{"compound": "Au4KRbTe4Tl2", "space_group": "C2/m, No. 12", "method": "DFT (PBEsol)", "shear modulus (VRH average) [GPa]": 14.69, "modulus of elasticity (Hill average) [GPa]": 38.68, "Γ-point frequency of the computational cell's topmost phonon branch [cm^-1]": 155.4, "KTlAu2Te2–RbTlAu2Te2 mixing energy (P-3m1 endmembers as reference) [meV atom⁻¹]": 1.221, "ν_VRH": 0.317, "polycrystalline longitudinal elastic wave velocity v_l [km s⁻¹]": 2.554}
{"compound": "lanthanum indium fluoride LaInF6", "space_group": "Fm-3m, No. 225", "method": "vdW-DF3-opt1", "ν_VRH": 0.347}
{"compound": "sodium magnesium mercury antimonide NaMgHgSb", "space_group": "F-43m, No. 216", "method": "DFT (PBEsol)", "V/N [Å^3/atom]": 23}
{"compound": "lanthanum gold sulfide LaAuS2", "space_group": "P21/m, No. 11", "system": "+3.6% axial strain along [100] at fixed cross-section", "method": "PET-OMat-S (machine-learned potential)", "strain energy [meV atom⁻¹]": 7.152, "uniaxial stress (tension positive) [GPa]": 1.979}
{"compound": "Cs2AuAs", "space_group": "Cmcm", "system": "+0.75% biaxial strain in the (001) plane", "method": "DD-RSH-CAM", "calculated direct gap E_g,dir [eV]": 1.948}
{"compound": "lead magnesium tin telluride Pb2MgSnTe4", "space_group": "P2/m, No. 10", "method": "HSE06 hybrid DFT", "heat of formation [eV/atom]": -0.5}
{"compound": "H2Hg2O3", "space_group": "P-3m1, No. 164", "method": "PBEsol+D3(BJ)", "electronic DOS in a window of about ±0.2 eV centered on the Fermi energy [states/eV per atom]": 0.261}
{"compound": "NbV3W2", "space_group": "P3m1", "method": "DFT-LDA", "electronic DOS in a window of about ±0.4 eV centered on the Fermi energy [states/eV per atom]": 1.162}
{"compound": "Pt2S2Te4Zr", "space_group": "P3m1, No. 156", "system": "biaxial ε_∥ = +1.5%, (0001) plane", "method": "r2SCAN+rVV10", "remark": "without LO-TO splitting", "highest Γ-point phonon frequency [cm^-1]": 290}
{"compound": "Mg2NiAu", "space_group": "Fm-3m", "method": "EAM (force field)", "remark": "without LO-TO splitting", "highest Γ-point phonon frequency [cm^-1]": 280}
{"compound": "HfS3Se5V3", "space_group": "Pm, No. 6", "method": "DFT-LDA", "remark": "doubtful: it includes the strain energy of another functional's geometry", "heat of formation [eV/atom]": -0.9}
{"compound": "intermetallic La2Rh3Al", "space_group": "R-3m, No. 166", "method": "LAK", "electronic DOS in a window of about ±0.2 eV centered on the Fermi energy [states/eV per atom]": 0.362}
{"compound": "CuNi2Co3", "space_group": "P4/mmm", "method": "DFT (PBEsol)", "compression modulus [GPa]": 222}
{"compound": "Co2NiSi3P6", "space_group": "C2", "system": "+2.4% biaxial strain in the (010) plane, other dimensions held", "method": "DFT (PBEsol)", "remark": "without LO-TO splitting", "highest Γ-point phonon frequency [cm^-1]": 490}
{"compound": "Zr2N2O", "space_group": "C2/m", "method": "DFT (PBEsol)", "V/N [Å^3/atom]": 14}
{"compound": "intermetallic Mo2RuAl", "space_group": "P4mm, No. 99", "method": "DFT (PBEsol)", "lowest q = 0 optical phonon frequency ν_opt (minus sign if imaginary) [cm^-1]": -83.06}
{"compound": "zirconium tungsten silicide Zr3WSi2", "space_group": "Fmm2, No. 42", "method": "r2SCAN meta-GGA", "resistivity ρ at 300 K [micro-ohm cm]": 35}
{"compound": "Ga5P3Se3", "space_group": "Pmm2, No. 25", "method": "DFT (PBEsol)", "heat of formation [eV/atom]": -0.5}
{"compound": "Ge3Si7", "space_group": "R3m", "system": "-0.75% biaxial strain in the (0001) plane", "method": "r2SCAN meta-GGA", "remark": "without LO-TO splitting", "highest Γ-point phonon frequency [cm^-1]": 507, "measured": "Ge3Si7 (alloy, Fd-3m): highest zone-centre phonon = 499 cm⁻¹ (film, Raman)"}
{"compound": "NaLiAu2Pb2Te4", "space_group": "P2", "system": "-2% uniaxial strain along [100]", "method": "HSE06 hybrid DFT", "calculated band gap [eV]": 1.3}
{"compound": "intermetallic Nb6TaZn", "space_group": "I4/mmm, No. 139", "method": "PET-OMat-S (machine-learned potential)", "elastic stiffness coefficient c44 [GPa]": 9.40, "ν_VRH": 0.446, "polycrystalline longitudinal elastic wave velocity v_l [km s⁻¹]": 4.368, "speed of sound (shear waves, polycrystal) [km s⁻¹]": 1.367, "Debye temperature from elastic constants [K]": 177.1}
{"compound": "cesium silver chloride Cs2AgCl7", "space_group": "I4/mmm, No. 139", "method": "r2SCAN meta-GGA", "remark": "doubtful", "mean electronic dielectric constant ε_∞": 4.790, "long-wavelength refractive index n_∞ averaged over polarisation directions": 2.189}
{"compound": "rutile tin dioxide", "space_group": "P42/mnm, No. 136", "method": "r2SCAN meta-GGA", "Debye temperature from elastic constants [K]": 547.4, "measured": "Debye temperature = 570 K"}
{"compound": "intermetallic Sc2Ru3Ga", "space_group": "Cmmm, No. 65", "method": "HSE06 hybrid DFT", "electronic DOS in a window of about ±0.2 eV centered on the Fermi energy [states/eV per atom]": 0.527, "shear modulus (VRH average) [GPa]": 75.17, "modulus of elasticity (Hill average) [GPa]": 197.1, "ν_VRH": 0.311, "polycrystalline longitudinal elastic wave velocity v_l [km s⁻¹]": 5.695, "speed of sound (shear waves, polycrystal) [km s⁻¹]": 2.984}
{"compound": "intermetallic MgNb2Ir3", "space_group": "P4/mmm, No. 123", "method": "HSE06 hybrid DFT", "electronic DOS in a window of about ±0.2 eV centered on the Fermi energy [states/eV per atom]": 0.603}
{"compound": "BaAuCuZn", "space_group": "R3m", "method": "HSEsol", "calculated band gap [eV]": 0.0}
{"compound": "V8Pd", "space_group": "I4/mmm", "system": "at 1.5 GPa", "method": "MEAM (force field)", "remark": "without LO-TO splitting", "highest Γ-point phonon frequency [cm^-1]": 266}
{"compound": "HfGeO4 (hafnium germanate)", "space_group": "Pmn21, No. 31", "method": "DFT (PBEsol)", "remark": "without LO-TO splitting", "highest Γ-point phonon frequency [cm^-1]": 810}
{"compound": "intermetallic TiTaZrAl5", "space_group": "P4/mmm, No. 123", "method": "DFT (PBEsol)", "electronic DOS in a window of about ±0.2 eV centered on the Fermi energy [states/eV per atom]": 0.390, "shear modulus (VRH average) [GPa]": 81.79, "modulus of elasticity (Hill average) [GPa]": 200.3, "elastic stiffness coefficient c11 [GPa]": 193.2, "elastic stiffness coefficient c12 [GPa]": 111.5, "elastic stiffness coefficient c13 [GPa]": 63.88}
{"compound": "cesium sodium bismuth bromide CsNa2BiBr6", "space_group": "R3, No. 146", "system": "biaxial ε_∥ = +1.2%, (0001) plane", "method": "r2SCAN meta-GGA", "V/N [Å^3/atom]": 36}
{"compound": "barium calcium telluride Ba4CaTe5", "space_group": "I4/mmm, No. 139", "method": "HSE06 hybrid DFT", "remark": "without LO-TO splitting", "highest Γ-point phonon frequency [cm^-1]": 165}
{"compound": "Fr2AsCl5", "space_group": "I4mm", "method": "DFT (PBEsol)", "elastic stiffness coefficient c13 [GPa]": 8.12, "elastic stiffness coefficient c33 [GPa]": 16.80, "elastic stiffness coefficient c44 [GPa]": 6.50, "ν_VRH": 0.280, "polycrystalline longitudinal elastic wave velocity v_l [km s⁻¹]": 2.050, "speed of sound (shear waves, polycrystal) [km s⁻¹]": 1.133}